How well do first-principles methods describe Sb5O7I (P21/c)?

Band gap
- experiment: 3.3 eV (optical gap, 2MC, single crystal, 298 K, optical absorption edge)
- calculated, G0W0 from HSE06, on the r2SCAN+rVV10 structure: 4.52 eV
- calculated, PBEsol-1/2, on the r2SCAN+rVV10 structure: 4.13 eV
- calculated, G0W0 from r2SCAN, plus r2SCAN's shift by spin-orbit coupling, on the r2SCAN+rVV10 structure: 4.08 eV
- calculated, G0W0 from r2SCAN, on the r2SCAN+rVV10 structure: 4.25 eV
- calculated, r2SCANh: 3.68 eV
- calculated, DFT-PBE: 2.62 eV
- calculated, DFT (LDA): 2.32 eV
- calculated, DFT-HSE06: 3.56 eV
- calculated, LAK, on the r2SCAN+rVV10 structure: 3.15 eV
- calculated, rev-vdW-DF2: 2.47 eV
- calculated, r2SCAN with spin-orbit coupling, on the r2SCAN+rVV10 structure: 2.82 eV
- calculated, r2SCAN0, on the r2SCAN+rVV10 structure: 4.50 eV
- calculated, PBE0, on the r2SCAN+rVV10 structure: 4.25 eV
- calculated, PBE0: 4.39 eV

Volume
- experiment: 19.20 Å³/atom (diffraction)
- calculated, r2SCAN+rVV10: 18.99 Å³/atom
- calculated, PBE+D3: 18.83 Å³/atom
- calculated, rev-vdW-DF2: 19.2 Å³/atom
- calculated, MS2: 19.37 Å³/atom
- calculated, DFT (LDA): 17.55 Å³/atom
- calculated, DFT-r2SCAN: 20 Å³/atom
- calculated, DFT-PBE: 21.3 Å³/atom
- calculated, DFT-HSE06: 20.76 Å³/atom
- calculated, HSEsol: 18.9 Å³/atom
- calculated, r2SCANh: 19.98 Å³/atom
- calculated, r2SCAN0: 19.93 Å³/atom
- calculated, BEEF-vdW: 22.03 Å³/atom
- calculated, vdW-DF3-opt2: 18.92 Å³/atom
- calculated, PBE0: 20.6 Å³/atom